First-principles data

1. cubic HfMo$_2$ (Fd$\bar{3}$m, No. 227): r²SCAN0 average volume per atom 17.7 Å³ per atom; vs lab value: volume 17.93 Å³/atom (diffraction)
2. rock-salt CsH (Fm-3m): SCAN average volume per atom 32.0 Å³ per atom; vs lab value: volume 32.40 Å³/atom (diffraction)
3. Zn2SiO4 (R-3): revPBE average volume per atom 13.2 Å³ per atom; vs lab value: volume 12.46 Å³/atom (diffraction)
4. CrCl2 (Pnnm): PET-OMat (a learned potential that was trained on PBE), at its own relaxed structure and not DFT's average volume per atom 25.3 Å³ per atom; vs lab value: volume 22.88 Å³/atom (diffraction)
5. tetragonal TlS (I4/mcm): AM05 average volume per atom 26.2 Å³ per atom; vs lab value: volume 25.76 Å³/atom (diffraction)
6. trigonal Cs$_2$HfF$_6$ (P$\bar{3}$m1, No. 164): BLYP average volume per atom 22.1 Å³ per atom; vs lab value: volume 19.65 Å³/atom (diffraction)
7. orthorhombic KClO$_4$ (Pnma, No. 62): RPBE average volume per atom 18.6 Å³ per atom; vs lab value: volume 14.80 Å³/atom (120 K, diffraction)
8. 1T-SnSe$_2$ (P$\bar{3}$m1, No. 164): PBE+D3 average volume per atom 25.6 Å³ per atom; vs lab value: volume 25.64 Å³/atom (diffraction)
9. LaNi12B6 (Cmc21): DFT (PBEsol) average volume per atom 10.0 Å³ per atom; vs lab value: volume 10.37 Å³/atom (diffraction)
10. β-FeSO$_4$: r2SCAN meta-GGA average volume per atom 11.8 Å³ per atom; vs lab value: volume 11.81 Å³/atom (293 K, diffraction)
11. monoclinic TaCl$_3$ (C2/m, No. 12): rev-vdW-DF2 average volume per atom 23.0 Å³ per atom; vs lab value: TaCl3 (Fd-3m): volume 41.17 Å³/atom (diffraction)
12. InAs: vdW-DF2 average volume per atom 32.4 Å³ per atom; vs lab value: volume 27.79 Å³/atom (diffraction)
13. CsCl-type ScPd: DFT (PBEsol) average volume per atom 17.4 Å³ per atom; vs lab value: volume 17.69 Å³/atom (diffraction)
14. A15 V$_3$Sn (Pm$\bar{3}$n, No. 223): LAK average volume per atom 16.7 Å³ per atom; vs lab value: volume 14.99 Å³/atom (diffraction)
15. cubic ScNi (Pm$\bar{3}$m, No. 221): B3LYP average volume per atom 16.0 Å³ per atom; vs lab value: volume 15.94 Å³/atom (diffraction)
16. monoclinic NaSb (P2$_1$/c, No. 14): r²SCAN0 average volume per atom 29.5 Å³ per atom; vs lab value: volume 29.80 Å³/atom (diffraction)
17. BaSi2O5 (Pnma): BLYP average volume per atom 16.2 Å³ per atom; vs lab value: volume 15.05 Å³/atom (diffraction)
18. cubic Rb$_2$S: HSE06 hybrid DFT average volume per atom 39.3 Å³ per atom; vs lab value: volume 37.31 Å³/atom (diffraction)
19. yellow-phase CsSnI3 (Pnma): RPBE average volume per atom 53.5 Å³ per atom; vs lab value: volume 43.59 Å³/atom (300 K, diffraction)
20. cubic SiP$_2$O$_7$ (Pa$\bar{3}$, No. 205): LAK average volume per atom 11.2 Å³ per atom; vs lab value: SiP2O7 (P21/c): volume 11.01 Å³/atom (diffraction)
21. pyrite-type PtSb$_2$: DFT-LDA average volume per atom 22.1 Å³ per atom; vs lab value: volume 22.28 Å³/atom (diffraction)
22. hexagonal Zr$_5$Ge$_3$ (P6$_3$/mcm, No. 193): revTPSS average volume per atom 19.4 Å³ per atom
23. Li2O (Fm-3m): vdW-DF-cx average volume per atom 8.2 Å³ per atom; vs lab value: volume 8.26 Å³/atom (diffraction)
24. hexagonal Na$_2$O$_2$ (P$\bar{6}$2m, No. 189): HSEsol average volume per atom 11.9 Å³ per atom; vs lab value: volume 12.40 Å³/atom (diffraction)